Computed values

Q: What does DFT (PBE) give for zinc-blende InP in F$\bar{4}$3m?
A: The mean atomic volume is 26.5 Å^3/atom.
Experiment gives it a volume of 25.03 Å³/atom (diffraction).

Task: estimate the DFT (PBEsol) result for Al1 Cu1 in C2/m.
Answer: mean atomic volume 13.2 Å^3/atom

Task: estimate the SCAN result for Br3 Ca1 Mg1 P1 Sn1 in Pmmm.
Answer: mean atomic volume 27.5 Å^3/atom

Task: estimate the DFT (PBEsol) result for beta-FeP$_4$.
Answer: mean atomic volume 14.3 Å^3/atom
As measured, FeP4 (C2/c) has a volume of 14.55 Å³/atom (diffraction).